According to DFT (LDA), TiMoN2 (P-3m1) has a ΔE_f of -1.42 eV atom⁻¹.

At the SevenNet-l3i5 (machine-learned potential) level, dimanganese antimonide (P4/nmm) (remark: not the ground state) shows a ΔE_f of 0.05 eV atom⁻¹. Experimentally, it has a formation enthalpy of -27 kJ/mol (give or take 0.015, at 298 K, by direct synthesis calorimetry).

According to DFT-r2SCAN, an isolated sheet of TiPS3 (R-3) (1 layer) (remark: doubtful: it includes the strain energy of another functional's geometry) has a ΔE_f of -0.84 eV atom⁻¹.

According to PET-OMat-S (machine-learned potential), ZrTa2Ga9 (C2/m) has a ΔE_f of -0.26 eV atom⁻¹.

According to PET-OMat-S (machine-learned potential), Au4Al (R-3m) has a ΔE_f of -0.18 eV atom⁻¹.

According to PBE+D3(BJ), WMoS2Se2 (Pm) has a ΔE_f of -0.81 eV atom⁻¹.

At the revTPSS level, MgCd3O4 (Pm-3m) (remark: doubtful: it includes the strain energy of another functional's geometry) shows a ΔE_f of -1.39 eV atom⁻¹.

According to r2SCAN+rVV10, SnGeCSi9 (Cm) (remark: doubtful: it includes the strain energy of another functional's geometry) has a ΔE_f of 0.23 eV atom⁻¹.

According to DFT-PBE, NiCu (Pm-3m) has a ΔE_f of 0.09 eV atom⁻¹.

According to PBE+D3, GaAlBi2 (P3m1) (remark: doubtful: it includes the strain energy of another functional's geometry) has a ΔE_f of 0.07 eV atom⁻¹.

At the DFT-PBEsol level, Ga2AlP2As (Cm) shows a ΔE_f of -0.42 eV atom⁻¹.

According to DFT-PBE, In2BN3 (Cmc21) (remark: doubtful: it includes the strain energy of another functional's geometry) has a ΔE_f of -0.08 eV atom⁻¹.

According to PET-OMAD-S (machine-learned potential), In3AsSb2 (P3m1) has a ΔE_f of -0.10 eV atom⁻¹.

At the DFT-PBE level, TaWN2 (P-6m2) shows a ΔE_f of -0.59 eV atom⁻¹.

According to DFT (LDA), Cd4ZnS3Se2 (Imm2) has a ΔE_f of -0.65 eV atom⁻¹.

At the MACE-MPA-0 (machine-learned potential) level, InTl2GaSe4 (P2/m) shows a ΔE_f of -0.46 eV atom⁻¹.

At the DFT-PBE level, AgZr2 (I4/mmm) shows a ΔE_f of -0.12 eV atom⁻¹.

At the LAK level, anhydrous magnesium chloride (Pna2_1) (remark: doubtful: it includes the strain energy of another functional's geometry) shows a ΔE_f of -2.12 eV atom⁻¹. Experiment gives MgCl2 (R-3m) a formation enthalpy of -641.4 kJ/mol, or -2.216 eV/atom (298 K, experimental value from the JANAF tables).

According to MS2, osmium diantimonide (Pnnm) (remark: doubtful: it includes the strain energy of another functional's geometry) has a ΔE_f of -0.06 eV atom⁻¹. As measured, it has a formation enthalpy of -22.2 kJ/mol (powder, high-temperature direct synthesis calorimetry).

At the MACE-MPA-0 (machine-learned potential) level, TiVP2Te6 (C2) (remark: doubtful: it includes the strain energy of another functional's geometry) shows a ΔE_f of -0.23 eV atom⁻¹.

According to rSCAN, VMnAlC (P-6m2) (remark: doubtful: it includes the strain energy of another functional's geometry) has a ΔE_f of -0.40 eV atom⁻¹.

At the DFT-r2SCAN level, Cs5AgSe3 (P-62m) (remark: doubtful: it includes the strain energy of another functional's geometry) shows a ΔE_f of -1.04 eV atom⁻¹.

According to MACE-MPA-0 (machine-learned potential), Zr2CuSe4 (Fd-3m) has a ΔE_f of -1.10 eV atom⁻¹.

According to DFT-PBE, ScAlInGaO6 (R3) has a ΔE_f of -2.42 eV atom⁻¹.

At the DFT-PBE level, plumbous iodide (P4_2/mnm) (remark: doubtful: it includes the strain energy of another functional's geometry) shows a ΔE_f of -0.77 eV atom⁻¹. Experiment gives PbI2 (P-3m1) a formation enthalpy of -175.5 kJ/mol, or -0.6063 eV/atom (standard enthalpy quoted from a thermochemical table).

At the SevenNet-0+D3(BJ) (machine-learned potential) level, BaSrTi2O6 (Amm2) shows a ΔE_f of -3.25 eV atom⁻¹.

According to DFT-PBE, HfWN2 (P-6) has a ΔE_f of -1.02 eV atom⁻¹.

At the revPBE level, CaY2TeSe3 (Pm) (remark: doubtful: it includes the strain energy of another functional's geometry) shows a ΔE_f of -1.77 eV atom⁻¹.

According to SevenNet-l3i5 (machine-learned potential), ScNbO4 (Pc) has a ΔE_f of -2.97 eV atom⁻¹.

According to PET-MAD-S 1.6 (machine-learned potential), Si3CGe2 (P3m1) has a ΔE_f of 0.31 eV atom⁻¹.

According to DFT-PBE, InGa2AlSb2As2 (Cm) has a ΔE_f of -0.22 eV atom⁻¹.

At the MACE-MPA-0 (machine-learned potential) level, HfVSi4 (Amm2) shows a ΔE_f of -0.40 eV atom⁻¹.